First-principles data

crystal & symmetry & case & method & result & expt. \\
\hline
ZnSnBi$_2$ & I-42d & uniaxial [001] strain of +1.5% & r²SCAN & lowest zone-center optical phonon frequency (negative if imaginary) 31.41 cm^-1 & - \\
In$_5$GaSe$_3$S$_3$ & P3m1 & - & HSE06+D3(BJ) & average volume per atom 26 A^3/atom & - \\
ZnInAlS$_4$ & I-4 & +3% (100) biaxial strain, out-of-plane dimension fixed & GGA-PBEsol & lowest zone-center optical phonon frequency (negative if imaginary) 86.35 cm^-1; mean high-frequency relative permittivity 5.667; polarization-averaged long-wavelength refractive index 2.381 & - \\
LaNaOS & P4/nmm & - & BEEF-vdW & elastic modulus C$_{33}$ 90.06 GPa; elastic modulus C$_{44}$ 16.28 GPa; Poisson's ratio (Voigt–Reuss–Hill average) 0.298; polycrystalline P-wave velocity 4.690 km/s; shear sound speed (polycrystalline) 2.518 km/s; Debye temperature from elastic wave velocities 306.4 K & - \\
ordered NaCd$_{0.5}$Zn$_{1.5}$Al$_{0.5}$Ga$_{0.5}$Te$_4$ & P1 & - & AM05 & theoretical band gap E$_g$ 1.3 eV & - \\
ordered In$_{0.6}$Ga$_{0.2}$Al$_{0.2}$Sb & R3m & - & GGA-PBEsol & average volume per atom 32 A^3/atom & - \\
A15 V$_3$Si & Pm-3n & - & HSE & theoretical band gap E$_g$ 0.0 eV & band gap = 0 eV (a metal, no gap) \\
Ga$_7$P$_5$As$_2$ & R3m & - & HSE & theoretical band gap E$_g$ 2.0 eV & - \\
VIr & Cmcm & - & r²SCAN & average volume per atom 14 A^3/atom & VIr (P4/mmm): volume = 14.00 Å³/atom (diffraction) \\
In$_4$NPAs$_2$ & P3m1 & - & GGA-PBEsol & average volume per atom 24 A^3/atom & - \\
BiBr3 & C2/m & - & rev-vdW-DF2 & average volume per atom 36 A^3/atom & volume = 36.37 Å³/atom (diffraction) \\
Ti$_3$Ru$_3$BP$_2$ & P-62m & constrained to the Sc$_3$Ru$_3$BP$_2$ lattice & TM & average DOS within approximately ±0.2 eV of the Fermi level 0.951 states/eV per atom & - \\